Task: estimate the DFT-PBEsol result for GaInP2 [C2/m].
Answer: D(E) averaged from about 0.2 eV below to about 0.2 eV above E_F 0.568 states/eV per atom and Fermi-surface average of v_F 6.647 10⁵ m/s

Q: What does DFT (LDA) give for ZrTi3Si4 [Pmmm] (+2% uniaxial strain along [100])?
A: The D(E) averaged from about 0.2 eV below to about 0.2 eV above E_F is 0.567 states/eV per atom.

Q: What does DFT-r2SCAN give for Sr₂Pt₂Cd [Immm] (+4.5% [100]/[010] shear strain)?
A: The D(E) averaged from about 0.2 eV below to about 0.2 eV above E_F is 0.422 states/eV per atom, the strain energy per atom is 5.788 meV per atom and the shear stress component is 1.671 GPa.

Q: What does WC give for PdGe [P213]?
A: The D(E) averaged from about 0.2 eV below to about 0.2 eV above E_F is 0.320 states/eV per atom.

Task: estimate the DFT-PBEsol result for Co3Sn2Se2 [R-3m].
Answer: D(E) averaged from about 0.2 eV below to about 0.2 eV above E_F 0.554 states/eV per atom, spin polarization near E_F 30.42 % and largest atomic spin magnetic moment 0.288 μ_B

Task: estimate the DFT-r2SCAN result for TaMo2 [I4/mmm] (on the lattice of WMo2).
Answer: D(E) averaged from about 0.2 eV below to about 0.2 eV above E_F 0.389 states/eV per atom

Q: What does DFT-r2SCAN give for fcc Au?
A: The D(E) averaged from about 0.2 eV below to about 0.2 eV above E_F is 0.272 states/eV per atom, the Fermi-surface average of v_F is 14.16 10⁵ m/s, the G_H is 18.29 GPa, the Young's modulus (Voigt–Reuss–Hill average) is 52.78 GPa, the C11 is 169.1 GPa and the C12 is 147.4 GPa.
Experimentally, it has a shear modulus of 28.2 GPa (polycrystal), a Young's modulus of 78 GPa (293 K), a C11 of 187 GPa (single crystal, 298 K) and a C12 of 163 GPa (single crystal, 300 K).

Q: What does DFT-PBEsol give for AgIn [C2/m]?
A: The D(E) averaged from about 0.2 eV below to about 0.2 eV above E_F is 0.367 states/eV per atom, the Fermi-surface average of v_F is 11.05 10⁵ m/s, the G_H is 11.10 GPa, the Young's modulus (Voigt–Reuss–Hill average) is 31.59 GPa, the direction-averaged Drude plasma frequency is 8.982 eV and the orientation-averaged ρλ product is 8.213 10⁻¹⁶ Ω m².

Q: What does DFT-PBEsol give for cubic perovskite SrCoO₃ (-1% biaxial strain parallel to (001))?
A: The D(E) averaged from about 0.2 eV below to about 0.2 eV above E_F is 0.662 states/eV per atom, the spin polarization near E_F is -74.66 %, the largest atomic spin magnetic moment is 1.762 μ_B, the strain energy per atom is 1.902 meV per atom and the average in-plane stress (σ_xx + σ_yy)/2 (tensile > 0) is -2.592 GPa.
Measurements on SrCoO3 (cubic perovskite, Pm-3m) find an ordered moment of 2.5 μB (single crystal, for Co, high-pressure synthesis).

Task: estimate the DFT-PBEsol result for MnPdCo₂ [P4mm].
Answer: D(E) averaged from about 0.2 eV below to about 0.2 eV above E_F 1.266 states/eV per atom, spin polarization near E_F -27.18 % and largest atomic spin magnetic moment 3.248 μ_B

Q: What does AM05 give for Li₄In₂GaAs [R3̄m] (+1.6% [112̄0] uniaxial strain)?
A: The D(E) averaged from about 0.2 eV below to about 0.2 eV above E_F is 0.286 states/eV per atom.

Q: What does MS2 give for TiTa2Nb2Ru5 [P4/mmm] (at 2.5 GPa)?
A: The D(E) averaged from about 0.2 eV below to about 0.2 eV above E_F is 0.863 states/eV per atom.

Q: What does WC give for fcc Cu?
A: The D(E) averaged from about 0.2 eV below to about 0.2 eV above E_F is 0.296 states/eV per atom and the Fermi-surface average of v_F is 10.92 10⁵ m/s.

Q: What does AM05 give for LiPtF₆ [R3̄] (-1% [0001] uniaxial strain)?
A: The D(E) averaged from about 0.2 eV below to about 0.2 eV above E_F is 0.925 states/eV per atom.

Task: estimate the r²SCAN+D3(BJ) result for ZnGeN2 [P-6m2].
Answer: D(E) averaged from about 0.2 eV below to about 0.2 eV above E_F 0.326 states/eV per atom

Q: What does DFT-PBEsol give for Fe₃Co₃Pb₂C₂ [Pmmm] (under biaxial strain of +1.5% in the (100) plane, other dimensions fixed)?
A: The D(E) averaged from about 0.2 eV below to about 0.2 eV above E_F is 0.937 states/eV per atom, the spin polarization near E_F is -20.68 %, the largest atomic spin magnetic moment is 1.696 μ_B, the strain energy per atom is 5.026 meV per atom and the average in-plane stress (σ_xx + σ_yy)/2 (tensile > 0) is 5.598 GPa.